Benchmark for Y6Pt13Al4 (Im-3m)

Volume
- calculated, DFT-r2SCAN: 18.55 Å³/atom
- lab: 18.30 Å³/atom (293 K, diffraction)